Simulation summary

formula  space group  case  theory  remark  V/N [Å3/atom]  measured
YLuAu6  Pmm2  +1.5% uniaxial strain along [001]  PET-OMat-S (machine-learned potential)  -  19.8  -
Si2HCl5  P21/c  pressurized to 0.5 GPa  HSE06+D3(BJ)  -  24.5  -
La2Co2PbGe3Si2  Ima2  -  PBEsol  -  18.7  -
La2O2Cl5  Cmmm  -  r2SCAN  -  49.6  -
C12H8Br2AuN4  P-1  pressurized to 5 GPa  rVV10  -  10.4  -
Bi2Te3-type In2Te3  R-3m  -  rVV10  -  32.2  In2Te3 (F-43m): volume 35.18 Å³/atom (diffraction)
Mg6ZnGa2  P-62m  -  MS1  -  19.8  -
HfSTe  R-3m  pressurized to 4 GPa  r2SCAN+rVV10  -  24.3  -
Ta3W2Nb  Cmmm  -  PBEsol  -  16.9  -
GeSb6S10  R-3m  pressurized to 0.5 GPa  r2SCAN+rVV10  -  23.4  -
Nb2Mo5  C2/m  -  MACE-MPA-0 (machine-learned potential)  -  16.3  -
MnFe11Pt2Pd2  Amm2  -  PBEsol  -  12.5  -
VO2  Cmcm  +0.75% biaxial strain in the (001) plane  PET-OMat-S (machine-learned potential)  -  12.7  unstrained VO2 (P21/c): volume 9.84 Å³/atom (diffraction)
Hf5Ga2C3  R-3m  biaxially strained by +1.6% in the (10-10) plane  PBEsol  -  15.6  -
HfMnIr2  Fm-3m  -  r2SCAN  -  15.9  -
HfTiNi2Si2  R3m  -0.5% biaxial strain in the (0001) plane  PBEsol  -  14.7  -
Ag2MgSiO4  I-4  -  r2SCAN  -  12.9  -
WInO4  P-3m1  -2% biaxial strain in the (10-10) plane  r2SCAN  -  17.9  -
carbon dioxide-V  -  -  HSE06  -  7.5  CO2 (Pa-3): volume 14.82 Å³/atom (150 K, diffraction)
Sn2GePb  I-42d  -0.75% axial strain in the [001] direction  PBEsol  -  32.7  -
Ga7P2As3Sb2  Cm  -  r2SCAN  -  23.6  -
Bi2S2Se  Immm  -  MS-B86bl  -  30.6  -
ordered AgCdIn0.5Ga0.5  Pm  -  PBEsol  -  19.3  -
Ba2AlPbS6  P4/mmm  -  PBEsol  -  24.6  -
Sc2VNiO6  P21/c  -  PBEsol  doubtful  9.8  -
LaAgGe2Al  I-4m2  -  r2SCAN  -  20.8  -
Ti4Ru2Fe4Ir2Zn3Ga  Fmm2  pressurized to 6 GPa  r2SCAN  -  13.1  -
YIrGe2  Cmcm  pressurized to 9 GPa  HSEsol  doubtful: the cell may not be fully relaxed  17.7  -
Pb3HgSSe3  Cm  -  HISS  -  29.1  -
B2 NiTi  Pm-3m  pressurized to 4 GPa  MEAM (force field)  -  13.1  NiTi (P21/m) at ambient pressure: volume 13.70 Å³/atom (diffraction)
cubic antiperovskite Ca3GeO  -  pressurized to 2 GPa  MACE-MPA-0 (machine-learned potential)  -  21.2  Ca3GeO (Pm-3m) at ambient pressure: volume 21.14 Å³/atom (diffraction)
β-molybdenum digermanide  I4/mmm  biaxially strained by +2.4% in the (100) plane  PET-OMat-S (machine-learned potential)  -  15.9  unstrained MoGe2 (Pnma): volume 15.65 Å³/atom (diffraction)